| Formula | Space group | Case | Theory | Result | expt. |
|---|---|---|---|---|---|
| LiH | Fm-3m | Pd substituting for Li, 1 in 27 | PBEsol | lattice constant a 3.993 Å; change in volume per atom 0.877 % | - |
| orthorhombic GeSe | - | ultrathin sheet, layer count 2 | HSE03 | calculated smallest direct gap 1.321 eV | GeSe (Pnma): smallest direct gap 1.52 eV (nanostructure, 4 layers, diffuse reflectance) |
| MgAu₂PbSn₂ | R3m | point defect In_Pb, on 1 of 4 sublattice sites | PBE | density of states within about 0.4 eV of the Fermi level 0.378 states/eV per atom | - |
| rock-salt CaTe | Fm-3m | (001) surface, 12.6 Å film | HSE06 | calculated band gap 2.52 eV | bulk CaTe (Fm-3m): optical gap 4.1 eV |
| Mg₂NiZnSn₂ | R3m | - | PBEsol | volume 19.8 Å³/atom | - |
| Ag₂Cr₃S₆Te | P-62m | - | PBEsol | energy of formation -0.51 eV/atom | - |
| SnGe₁₀Si | Pm | point defect Geᵢ⁰, 24-atom cell, μi = μi(pure element) | LDA | defect formation energy 2.65 eV | - |
| Sc4InN5 | C2/m | - | LDA | calculated band gap 0.64 eV | - |
| Fe₃Ag | Pm-3m | - | PBE | density of states within about 0.4 eV of the Fermi level 0.987 states/eV per atom; spin polarisation near the Fermi level -65.66 %; largest spin moment on one atom 2.667 μB | - |
| Li2TaNbO6 | R-3 | (11-20) surface, 10.3 Å film | vdW-DF-C09 | electron affinity 3.81 eV | - |
| Cd2PCl | P3m1 | (11-20) surface, 4.3 Å film | HSE06 | electron affinity 3.32 eV | - |
| TaMoN₂ | P3m1 | point defect Mo_Ta⁰ (site 1 of 2), 32-site supercell | PBEsol | density of states within about 0.4 eV of the Fermi level 0.380 states/eV per atom | - |